Simulation summary

Compound & Symmetry & Method & Result & measured \\
\hline
Ba2YScTe5 & Cmc21 & r2SCAN+rVV10 & Bader volume averaged over Ba sites 28.6 Å3; Bader volume averaged over Y sites 16.9 Å3; Bader volume averaged over Sc sites 12.8 Å3; Bader volume averaged over Te sites 46.7 Å3 & - \\
SrYAuSi$_3$ & Fmmm & r²SCAN & EFG tensor eigenvalue V$_{zz}$ for Sr -1.44 ×10²¹ V/m²; electric field gradient asymmetry η at the strontium nucleus 0.50; unsigned quadrupole coupling constant (QCC) of Sr 10.6 MHz; highest ν$_{NQR}$(Sr) 1.73 MHz; EFG tensor eigenvalue V$_{zz}$ for Y -1.53 ×10²¹ V/m²; electric field gradient asymmetry η at the yttrium nucleus 0.61 & - \\
C9H11Cl3N2O3 & P-1 & HSE & calculated E$_{gap}$ 4.85 eV & - \\
Ga$_2$Al$_2$GeO$_8$ & C2/m & r²SCAN & electron effective mass along b 0.34 mₑ; effective electron mass at 15° to the ab-plane normal 0.36 mₑ; electron m* at 15° relative to the a axis 0.41 mₑ & - \\
C$_8$H$_6$ClN$_3$O$_2$S$_4$ & P$\bar{1}$ & r2SCAN+rVV10 shifted to the HSE06 gap & n(0) 2.11; electronic part of the relative permittivity (ε$_{el}$) 4.45; refractive index at a wavelength of 589 nm 2.95; long-wavelength birefringence 0.976; birefringence at 589 nm 2.652; threshold energy for direct absorption of 1 per micrometer 2.15 eV & - \\
Ba$_4$NiAu & C2/c & r²SCAN & nearest-neighbour Ba–Ni distance 2.90 Å; nearest-neighbour Ba–Au distance 3.35 Å & - \\
Cs$_2$LiF$_3$ & C2/m & r2SCAN + SOC & hole-band spin splitting 0.00 meV; valence-band spin-splitting strength α$_v$ 0.00 eV Å; spin splitting of the conduction band 0.00 meV; spin-splitting parameter α of the conduction band 0.00 eV Å & - \\
Pr3OsO7 & Cmcm & r²SCAN & elastic tensor component C$_{44}$ 57.2 GPa; elastic tensor component C$_{55}$ 86.1 GPa; elastic tensor component C$_{66}$ 75.2 GPa & - \\
PbHgMnCl6 & P-31c & r2SCAN+U+rVV10 & energy above the convex hull 38 meV atom⁻¹; theoretical density 4.71 g/cm^3; heat of formation with spin-orbit effects included -1.187 eV atom⁻¹ & - \\
Na$_3$Bi$_2$VSe$_6$ & C2/m & r2SCAN+rVV10 & effective density of states at the valence band edge at 300 K 2.4e+19 per cm³; splitting between the top valence band and the next same-spin band 0.29 eV; energy distance to the opposite-spin VBM 0.33 eV & - \\
MoCoRu$_2$ & P4/mmm & r²SCAN & 4d-projected electron count per Mo site in the occupied bands 5.1; barycentre of the filled part of the Mo 4d band referenced to the Fermi energy -3.36 eV; 3d-projected electron count per Co site in the occupied bands 7.7; barycentre of the filled part of the Co 3d band referenced to the Fermi energy -2.30 eV; 4d-projected electron count per Ru site in the occupied bands 7.2; barycentre of the filled part of the Ru 4d band referenced to the Fermi energy -3.12 eV & - \\
Cs$_3$SbBr$_6$ & P4$_2$/m & r2SCAN+rVV10 & valence-band separation E$_{v1}$ − E$_{v2}$ 0.00 eV & - \\
K$_3$LuSi$_2$O$_7$ & P6$_3$/mmc & r²SCAN & ab-plane hole mass 1.8 mₑ & - \\
Y$_2$PdPt & Pmc2$_1$ & r²SCAN & hyperbolic spectral bandwidth Δ(ħω) 0.00 eV; average interband dielectric loss factor ε″ over the 800–2500 nm band 33 & - \\
Sr$_2$SeS & P4/nmm & r2SCAN+rVV10 & K/G 1.51; speed of sound (longitudinal) 4.79 km/s; speed of sound (transverse waves) 2.84 km/s; average speed of sound 3.14 km/s; Debye temperature θ$_D$ 305 K; amorphous limit of the lattice thermal conductivity 0.62 W/(m·K) & - \\
Sc4In2O9 & P-3c1 & r²SCAN & 2p-projected electron count per O site in the occupied bands 5.0; occupied O 2p band center relative to the valence band maximum -1.65 eV & - \\
La$_2$CoSnO$_6$ & P2$_1$/c & r2SCAN+U & EFG tensor eigenvalue V$_{zz}$ for La -12.2 ×10²¹ V/m²; electric field gradient asymmetry η at the lanthanum nucleus 0.15; unsigned quadrupole coupling constant (QCC) of La 60.9 MHz; highest ν$_{NQR}$(La) 13.0 MHz; EFG tensor eigenvalue V$_{zz}$ for Co 9.87 ×10²¹ V/m²; electric field gradient asymmetry η at the cobalt nucleus 0.29 & - \\
C$_{28}$H$_{22}$CuF$_{12}$N$_8$OP$_2$ & C2 & r2SCAN+rVV10 & E$_f$ -0.57 eV atom⁻¹ & - \\
Zr2RuIr3Si4 & P-4m2 & r²SCAN & N(E$_F$) including spin-orbit coupling 0.42 per eV per atom; SOC-corrected cohesive energy 6.46 eV atom⁻¹ & - \\
Sr$_2$Bi$_2$O$_2$Te$_3$ & C2/m & GW (G0W0@r2SCAN) & calculated E$_{gap}$ 1.48 eV & - \\
Hf3TiIn & Cmcm & r²SCAN & interband contribution to ε$_2$ at 3 eV 13; interband contribution to ε$_2$ at 5 eV 8.5 & - \\
Cu$_5$Au$_6$Ge & Cmmm & r²SCAN & 3d-projected electron count per Cu site in the occupied bands 9.8; barycentre of the filled part of the Cu 3d band referenced to the Fermi energy -2.53 eV; 5d-projected electron count per Au site in the occupied bands 9.7; barycentre of the filled part of the Au 5d band referenced to the Fermi energy -4.88 eV; 4s-projected electron count per Ge site in the occupied bands 1.7; barycentre of the filled part of the Ge 4s band referenced to the Fermi energy -8.59 eV & - \\
LiFe$_6$Ge$_6$ & P6/mmm & r²SCAN & volume per atom 13.6 Å³/atom & volume 13.64 Å³/atom (diffraction) \\
KAcTeSe & R3m & r2SCAN+rVV10 & 3p-projected electron count per K site in the occupied bands 6.0; occupied K 3p band center relative to the valence band maximum -13.17 eV; 6d-projected electron count per Ac site in the occupied bands 1.8; 5f-projected electron count per Ac site in the occupied bands 0.4; occupied Ac 5f band center relative to the valence band maximum -1.77 eV; 5s-projected electron count per Te site in the occupied bands 1.7 & - \\